* S2 W1, atomically thin sheet, +1% biaxial strain in its plane: WC ionization energy 5.7 eV
* Co1 Cu1 Fe2 (space group P2/m): PET-OMat-S (machine-learned potential) lowest optical phonon at the zone centre (negative if imaginary) 118.8 cm⁻¹
* Al2 As3 B1 (space group P3m1): GW (G₀W₀@PBE) calculated band gap 1.1 eV
* β-Zn2V2O7 (space group C2/m), at 6 GPa: PBE hole mass (harmonic mean over directions) 2.357 m_e
* thiospinel CoNi2S4, +2% biaxial strain in the (100) plane: PBE density of states within about 0.4 eV of the Fermi level 0.586 states/eV per atom, energy relative to the unstrained cell 6.690 meV/atom, mean in-plane stress, positive in tension 3.674 GPa
* Li3Pb (space group Fm-3m): PET-MAD-S 1.6 (machine-learned potential) volume 18 Å³/atom; vs measured: volume 18.69 Å³/atom (diffraction)
* ordered In0.75Ga0.25Te (space group I-42m): LDA energy of formation -0.3 eV/atom
* Cu3 In4 Ni5 (space group P3m1), +2% uniaxial strain along [0001]: AM05 density of states within about 0.4 eV of the Fermi level 0.554 states/eV per atom
* Sc3 Tl1 (space group Pm-3m): SevenNet-l3i5 (machine-learned potential) (remark: without LO-TO splitting) top optical phonon 200 cm-1
* C1 Mo1 N1 Ti1 (space group Cm), -3.6% biaxial strain in the (001) plane, other dimensions held: PBEsol mean distance to the nearest neighbour 1.981 Å, shortest distance from C to its first shell of neighbours 1.951 Å, longest distance from C to its first shell of neighbours 2.089 Å
* α-LiAlO2: PBEsol+D3(BJ) lowest optical phonon at the zone centre (negative if imaginary) 295.1 cm⁻¹
* ZrCrN2 (space group P-6m2): SevenNet-0 (machine-learned potential) (remark: not the ground state) shear modulus (Hill average) 43.16 GPa, Young's modulus (Hill average) 120.9 GPa, elastic constant C11 228.7 GPa, elastic constant C12 196.0 GPa, elastic constant C13 140.4 GPa, elastic constant C33 451.8 GPa
* Al1 Fe1 La2 O6 (space group P4/mmm), at 5 GPa: PBEsol change in volume -2.295 %
* Nb2 Ru5 Ta2 Ti1 (space group P4/mmm): PET-MAD-S 1.6 (machine-learned potential) elastic constant C44 66.16 GPa, Poisson's ratio (Hill average) 0.371, longitudinal speed of sound in a polycrystal 4.601 km/s, transverse speed of sound in a polycrystal 2.085 km/s, elastic Debye temperature 280.0 K
* Pb1 Sb2 Sn1 (space group R3m): r2SCAN+rVV10 calculated band gap 0.0 eV
* Zn4ZrGeSi2N8 (space group P1): PBE calculated smallest direct gap 2.736 eV
* Al1 F6 K2 Na1 (space group Fm-3m), -2.25% biaxial strain in the (111) plane, other dimensions held: PBEsol mean distance to the nearest neighbour 2.048 Å, shortest distance from F to its first shell of neighbours 1.808 Å, longest distance from F to its first shell of neighbours 1.808 Å
* Mn3 O8 Zn2 (space group C2/m): PBEsol lattice constant a 9.692 Å, lattice constant b 5.659 Å, lattice constant c 4.893 Å, density 5.354 g/cm³, mean distance to the nearest neighbour 1.884 Å, β of the conventional cell 101.8 °; vs measured: Mn3 O8 Zn2 (ordered spinel): density 5.06 g/cm³ (X-ray density)
* Ge1 Ni1 Pt3 Si3 (space group Pm), at 7.5 GPa: PBEsol longest distance from Ni to its first shell of neighbours 2.869 Å, change in volume -3.614 %
* Mn1 O4 Sn1 (space group Cmmm): LDA largest spin moment on one atom 2.663 μB
* S1 Se1 W1 (space group P-3m1): LDA (VWN) calculated smallest direct gap 1.695 eV; vs measured: S1 Se1 W1 (alloy, P63/mmc): optical gap 1.77 eV (1 layer, micro-photoluminescence peak)
* C5 Pb1 Si4 (space group I-4): PBEsol mean electron mass 0.34 m_e
* ordered Ga0.5Al1.5O3 (space group Cm), +2.4% shear strain between [100] and [010]: PBEsol hole mass (harmonic mean over directions) 4.000 m_e, energy relative to the unstrained cell 1.976 meV/atom, shear stress 2.724 GPa
* Tl (space group P63/mmc), +1% biaxial strain in the (0001) plane: PBE (remark: doubtful: the k-mesh, or the interpolation on it, may be too coarse) volume 32 Å³/atom; vs measured: unstrained Tl (P63/mmc): volume 28.04 Å³/atom (5 K, diffraction)
* hexagonal delafossite CuScO2: PBEsol lattice constant a 3.207 Å, lattice constant c 11.32 Å, density 4.627 g/cm³, mean distance to the nearest neighbour 1.890 Å; vs measured: a = 3.216, c = 11.408 Å (50 K, diffraction)
* O8 Ta1 Ti2 V1 (space group Cm): r2SCAN calculated band gap 0.6 eV
* willemite-II Si3N4, +2% uniaxial strain along [001]: PBE volume 10 Å³/atom; vs measured: unstrained Si3N4 (P63/m): volume 10.40 Å³/atom (295 K, diffraction)
* ordered PbTi0.5Hf0.5O3 (space group P4/mmm): PBEsol volume 13 Å³/atom
* Co2 Fe5 Ni2 Pd1 (space group P4/mmm): EAM (force field) (remark: doubtful: it relaxed to a cell whose proportions differ from the given one's by over 8%) bulk modulus 158 GPa
* zinc-blende GaSb (space group F-43m): PET-OMat-S (machine-learned potential) shear modulus (Hill average) 30.08 GPa, Young's modulus (Hill average) 74.00 GPa, elastic constant C11 74.12 GPa, elastic constant C12 31.41 GPa, elastic constant C44 37.85 GPa, Poisson's ratio (Hill average) 0.230; vs measured: shear modulus 34 GPa (polycrystal, 298 K), Young's modulus 88 GPa (zincblende, isotropic polycrystal average), C11 88.39 GPa (298 K, ultrasonic wave velocities), C12 40.23 GPa (single crystal, 300 K), C44 43 GPa, Poisson's ratio 0.3 (sphalerite)
* CsNa2CuTe2 (space group P4mm): LDA energy of formation -0.4 eV/atom
* Co2 Si2 Ta1 Ti1 (space group Pmn21), +1.5% uniaxial strain along [001], other dimensions held: AM05 density of states within about 0.4 eV of the Fermi level 0.653 states/eV per atom